According to N12, HfZrAg [P4/nmm] has a cell volume per atom of 20 Å^3/atom.
At the PBEsol level, SrCu$_2$O$_4$ [I4$_1$/a] shows a cell volume per atom of 12 Å^3/atom.
At the PET-MAD-S 1.6 (machine-learned potential) level, OsGaO4 [P21/c] (-1% biaxial strain in the (100) plane) shows a cell volume per atom of 10 Å^3/atom.
According to TM, AlB2-type VB2 [P6/mmm] has a cell volume per atom of 8 Å^3/atom. In experiments on it, the volume is 7.93 Å³/atom (295 K, diffraction).
At the r²SCAN level, BaFeCoO6 [P312] (at 1.5 GPa) shows a cell volume per atom of 13 Å^3/atom.
According to r²SCAN, Pd$_2$Si$_5$GeP$_4$ [P1] (uniaxial strain ∥ [010]: -4.5%) has a cell volume per atom of 17 Å^3/atom.
At the r2SCAN+rVV10 level, Ba$_2$Hf$_{13}$O$_{22}$ [Cmce] shows a cell volume per atom of 13 Å^3/atom.
According to PBEsol, Pt2Sn3 [P21/m] has a cell volume per atom of 22 Å^3/atom. Experiment gives Pt2Sn3 (P63/mmc) a volume of 21.08 Å³/atom (diffraction).
According to WC, BaTa4S6 [P4/mmm] has a cell volume per atom of 19 Å^3/atom.
At the PET-MAD-S 1.6+D3(BJ) (machine-learned potential) level, Li$_5$HF$_4$ [R$\bar{3}$m] (+1.5% equibiaxial strain in (0001)) shows a cell volume per atom of 8 Å^3/atom.
According to PET-MAD-S 1.6 (machine-learned potential), Ca$_2$AgBiSe$_4$ [P2/m] has a cell volume per atom of 26 Å^3/atom.
At the MACE-MPA-0 (machine-learned potential) level, A15 Mo$_3$Ge (P = 1.5 GPa) shows a cell volume per atom of 15 Å^3/atom.